Calculated properties

Task: estimate the r²SCAN+SOC result for Ba1 Mo1 O8 V2 in P-3m1.
Answer: calculated energy band gap 0.0 eV

Q: What does hybrid DFT (HSE06) give for NaFe2BiO6 in R3 (spins alternating (0001) planes)?
A: The calculated energy band gap is 0.8 eV.

Q: What does evGW0@r²SCAN give for C16H48Ge4Al2P2 in P-1?
A: The calculated energy band gap is 6.6 eV.

Task: estimate the hybrid DFT (HSE06) result for Na2 Se5 in C2/m ([001]–[010] shear strain: +1.5%).
Answer: calculated energy band gap 1.1 eV

Task: estimate the LDA (VWN) result for Ag4 Ba1 Y1 in F-43m.
Answer: calculated energy band gap 0.0 eV

Q: What does hybrid DFT (HSE06) give for I4 Li2 Mg1 in Cmmm?
A: The calculated energy band gap is 4.4 eV.

Task: estimate the HSE06+D3(BJ) result for C4H4N8 in P21/c.
Answer: calculated energy band gap 3.3 eV

Q: What does DFT (LDA) give for AlGa3P2As2 in R3m?
A: The calculated energy band gap is 1.2 eV.

As measured, PtSe2 (1T, P-3m1) has a band gap of 0.62 eV (film, bilayer, scanning tunneling spectroscopy).
Q: What does r²SCAN+D3(BJ) give for sudovikovite (platinum diselenide)?
A: The calculated energy band gap is 0.0 eV.

Task: estimate the SCAN0 result for C7H7NO3S in P-1 (at 6 GPa).
Answer: calculated energy band gap 3.5 eV

Q: What does DFT (r2SCAN) give for La8 Pt2 S3 Se2 Te1 in C2/m?
A: The calculated energy band gap is 0.0 eV.

Task: estimate the GW (G₀W₀@r²SCAN) result for Fe1 Ga1 I6 in Cm.
Answer: calculated energy band gap 3.2 eV

Task: estimate the rVV10 result for dry ice (carbon dioxide).
Answer: calculated energy band gap 6.5 eV

Task: estimate the HSE06+D3(BJ) result for HfPtS4 in P1.
Answer: calculated energy band gap 1.8 eV

Task: estimate the DFT (LDA) result for Mo1 Nb1 S4 in P2/m.
Answer: calculated energy band gap 0.0 eV

Q: What does hybrid DFT (HSE06) give for PbHgSi2P4 in I-4?
A: The calculated energy band gap is 0.0 eV.

Q: What does DFT (r2SCAN) give for HfTeF2 in Pmmn?
A: The calculated energy band gap is 0.6 eV.

Task: estimate the HISS result for As2 Fe3 O8 in P-1.
Answer: calculated energy band gap 3.7 eV

Q: What does DFT (r2SCAN) give for C1 Co1 Ge1 Sc2 in C2/m?
A: The calculated energy band gap is 0.0 eV.

Task: estimate the HISS result for CuZnS2O8 in C2/m.
Answer: calculated energy band gap 4.4 eV

Q: What does DFT (r2SCAN) give for Bi2 N2 Pb3 Sr3 in P-3m1 (at 2 GPa) (remark: doubtful: the gap is so narrow that the bands may be crossed or inverted)?
A: The calculated energy band gap is 0.0 eV.

Task: estimate the HSE12s result for quaternary Heusler CrFeCoGe ((001)-plane biaxial strain: +1.6%, cell clamped out of plane).
Answer: calculated energy band gap 0.0 eV

Task: estimate the DFT (PBEsol) result for Bi2 Fe1 O6 Sr1 in R3 (120° spin spiral) (remark: doubtful: the gap is so narrow that the bands may be crossed or inverted).
Answer: calculated energy band gap 0.1 eV

When LaGaO3 (Pnma) at ambient pressure is measured, the band gap is 4.4 eV.
Q: What does hybrid DFT (HSE06) give for rhombohedral LaGaO3 in R-3c (at 1.5 GPa)?
A: The calculated energy band gap is 5.6 eV.